Calculated properties

crystal; space group; case; method; result; experiment
Mn₂NiMgF₈; #3; -; PBE; ΔHf -2.5 eV per atom; -
Suzuki-type MnNa₆Cl₈; -; -; r2SCAN; calculated energy gap 3.8 eV; -
VAgO₃; #12; NM calculation; PBE; atomic volume 59 Å^3/atom; VAgO3 (C2/c): volume = 14.08 Å³/atom (diffraction)
CsCu2Br3; Cmcm; -; r2SCAN; "mass density 4.71 g cm⁻³; energy relative to competing phases -17 meV/atom; cohesive energy 3.02 eV per atom"; -
AlCaF₅; #62; -; r2SCAN; calculated Eg^dir 8.19 eV; -
ordered Hf₀.₅Ti₁.₅Al; #187; -; r2SCAN; "mass density 6.02 g cm⁻³; energy relative to competing phases 32 meV/atom; cohesive energy 4.94 eV per atom; density of states at the Fermi level 0.95 per eV per atom"; -
(HClO)(Cl2); P21/c; -; r2SCAN+D4; ΔHf -0.3 eV per atom; -
Os₂Zr₂Ba₃O₁₂; #224; -; r2SCAN; "maximum magnetic moment on an individual atom 1.28 μ_B; magnetization 0.00 T; magnetic energy difference ΔE = E_other − EFM (lowest-energy other order) -120.3 meV per magnetic atom"; -
BaCdH4; P21/m; -; PBEsol; mass density 4.90 g cm⁻³; -
Cd₃Tl₂Se₄; #21; NM calculation; r2SCAN+rVV10; atomic volume 28 Å^3/atom; -
TaHfInO₆; #2; -; a learned potential, on a structure that the potential relaxed and DFT didn't; "mean atomic volume of the structure optimised with a machine-learned potential and not with DFT 11.36 Å^3/atom; ΔEf with both energy and relaxation from an ML potential instead of DFT -3.029 eV per atom; MLIP energy above competing phases (MLIP-relaxed structure, no DFT relaxation) 49 meV/atom"; -
YNaF₄; #141; -; HSE06; ΔHf -3.9 eV per atom; YNaF4 (alloy, P-6): formation enthalpy = -2311 kJ/mol, or -3.992 eV/atom (298 K, oxide melt solution calorimetry)
fresnoite-type VBa₂Si₂O₈; -; -; r2SCAN+U; "shear modulus 44 GPa; Young's modulus (Y) 114 GPa"; -
PdY₂Cs₃Sb₃; #59; -; HSE06; calculated energy gap 1.3 eV; -
AgLuF₄; #140; gap: HSE06, wavelength: 589, thickness: 500; an independent-particle absorption spectrum (r2SCAN, shifted to HSE06's gap); Abbe number Vd 66.9; -
SnFeF₅; #79; transition: Néel; r2SCAN+U fit to orders; Curie-Weiss temperature from energy mapping -195 K; -
SrGeOS₂; #19; -; r2SCAN; atomic volume 22 Å^3/atom; -
AlHf₂Ge₂; #127; -; PBE; atomic volume 18 Å^3/atom; -
Lu₃PO₄F₆; #21; -; HSE06; calculated energy gap 7.5 eV; -
IrTa3S6; P6322; -; r2SCAN; bulk modulus B0 122 GPa; -
Ni₂KO₄; #11; -; r2SCAN+rVV10; "mass density 4.27 g cm⁻³; cohesive energy 4.48 eV per atom"; -
AlBaF₅; #4; -; HSE06; calculated energy gap 10.0 eV; -
CoNiAc₂O₆; #123; -; r2SCAN; "mass density 9.35 g cm⁻³; energy relative to competing phases 11 meV/atom; cohesive energy 5.86 eV per atom; density of states at the Fermi level 0.10 per eV per atom"; -
BaZrB₂O₆; #163; -; r2SCAN; ΔHf -3.2 eV per atom; -